Simulation summary

Within DFT-HSE06, a neutral N interstitial in BaLaNO (space group Pca21) (32-atom cell, from the pure elements) is found to have a defect formation enthalpy ΔH_f of 0.60 eV.
In experiments on bulk Cd2P3I (C2/c), the band gap is 1.74 eV (powder). The (010) surface of Cd2P3I (space group C2/c) (9.3 Å film) was studied in DFT-PBEsol, where its calculated bandgap energy equals 0.16 eV.
Within DFT-r2SCAN, a (11-20)-oriented Mg2BiN surface (space group R-3m, rhombohedral) (4.9 Å slab) (remark: doubtful) is found to have a DOS near E_F (about ±0.2 eV) of 0.313 states/eV per atom.
Within DFT-r2SCAN, Cd6Te4SSe (space group Cm, monoclinic) is found to have a formation energy from the elements of -0.61 eV atom⁻¹.
a (100)-oriented Ti3Ge surface (space group Cmcm, orthorhombic) (9.0 Å slab) was studied in MACE-MPA-0 (machine-learned potential), where its surface formation energy equals 2.13 J/m².
A two-dimensional crystal of CdBr2 (cadmium bromide) (space group R-3m, rhombohedral) (1 layer thick) was studied in r²SCAN+D3(BJ), where its m_h* (harmonic average over directions) equals 0.912 m_e.
a (010)-oriented PdNiGeSi surface (space group Pmc2_1, orthorhombic) (11.8 Å slab) was studied in DFT-PBEsol, where its surface formation energy equals 1.86 J/m².
The (110) surface of RuPt4Pd (space group P4/mmm) (7.7 Å film) was studied in optB88-vdW, where its DOS near E_F (about ±0.2 eV) equals 1.444 states/eV per atom.
Within DFT-PBEsol, Hg6ZnCdTe8 (space group P1, triclinic) is found to have a volume of 33.7 Å^3/atom.
Within r²SCAN+D4, a neutral N vacancy (site 2 of 8) in GaAl4B3N8 (space group Cm) (32-atom cell, from the pure elements) is found to have a defect formation enthalpy ΔH_f of 5.27 eV.
Bi substituting for Se in CdZn2SSe2 (space group I-4m2) (1 in 10) was studied in DFT-PBEsol, where its substitution energy equals 2.78 eV.
Substitutional Cr on the Ca site in CaTi2O4 (space group Cmcm, orthorhombic) (1 in every 6 substituted) was studied in DFT-r2SCAN (remark: doubtful: the cells may be in different spin or electronic states, so their differences needn't come from the stated change), where its DOS near E_F (about ±0.4 eV) equals 0.364 states/eV per atom.